| Crystal | Space group | Case | experiment | Method | Volume [Å³/atom] |
|---|---|---|---|---|---|
| Zr$_2$WGe$_2$Si$_4$ | C222, #21 | - | - | PBEsol | 16 |
| In$_2$Ga$_3$As$_4$Sb | R3m, #160 | under biaxial strain of +2% in the (0001) plane | - | PBEsol | 27 |
| Y-Au compound YAu$_5$ | P6/mmm, #191 | - | - | TM | 20 |
| Ca-Mg-Pd-Al compound CaMgPd$_2$Al$_2$ | P-3m1, #164 | - | - | r2SCAN | 19 |
| hafnium platinum silicide HfPtSi | F-43m, #216 | at 2.5 gigapascals | HfPtSi (Pnma) at ambient pressure: volume 15.91 Å³/atom (diffraction) | SCAN+rVV10 | 18 |
| NaCuHgGeSSe$_3$ | P1, #1 | - | - | r2SCAN | 25 |
| RbCd$_2$BO$_3$Br$_2$ | R32, #155 | - | - | AM05 | 28 |
| LaYIrPd | F-43m | - | - | rVV10 | 23 |
| HInO$_2$ | R3m, #160 | - | HInO2 (Pmn21): volume 9.80 Å³/atom (diffraction) | PBEsol | 11 |
| titanium niobium carbide TiNb$_2$C$_2$ | Immm, #71 | - | - | SevenNet-0 (machine-learned potential) | 13 |
| L21 MnPd$_2$In | - | at 2.5 gigapascals | - | TPSS | 16 |
| InGaAsSb | Pmn2$_1$, #31 | - | - | PBEsol | 28 |